Simulation summary

| crystal | symmetry | system | functional | remark | calculated smallest direct gap [eV] | measured |
|---|---|---|---|---|---|---|
| MgZn5Se3Te3 | P3m1 | +3.38% shear strain between [11-20] and [0001] | LAK | - | 1.488 | - |
| Cr$_2$InAgO$_8$ | I-4 | - | PBE | doubtful | 0.569 | - |
| ordered Hf$_{0.5}$Zr$_{0.5}$O$_2$ | Pc | ε$_{biax}$ = -1% in the (001) plane | rVV10 | - | 4.140 | - |
| TlI (thallium(I) iodide) | - | two-dimensional (2D) nanosheet, ε$_{biax}$ = +1% in plane | r2SCAN | - | 3.244 | - |
| ZnSiN2 | R3m | - | GW (G₀W₀@PBE) | - | 1.812 | - |
| wurtzite zinc selenide | - | ε$_{biax}$ = -0.75% in the (0001) plane | HSE06@PBE | - | 2.418 | unstrained ZnSe (wurtzite, P63mc): band gap 2.8 eV (300 K, direct) |
| Ta$_2$BaLi$_2$O$_7$ | I4/mmm | - | HSE06@PBE | - | 4.391 | - |
| SnZnO2 | P4mm | - | HSE06 | - | 1.887 | - |
| ZrO$_2$ (zirconium dioxide) | P4$_2$/mnm | using the TiO$_2$ cell parameters | PBE | - | 4.044 | unstrained ZrO2 (monoclinic, P21/c): smallest direct gap 5.3 eV (electron energy loss spectroscopy) |
| SnSO4 | Pnma | at 9 GPa | HSE06@PBE | - | 5.045 | - |
| Sn2BiNbO6 | - | sheet, +3.2% biaxial strain in its plane | HSE06 | - | 3.776 | - |
| ordered Ga$_{0.125}$Al$_{0.875}$N | P3m1 | ε$_{biax}$ = -0.75% in the (0001) plane | HSE06@PBE | - | 4.731 | - |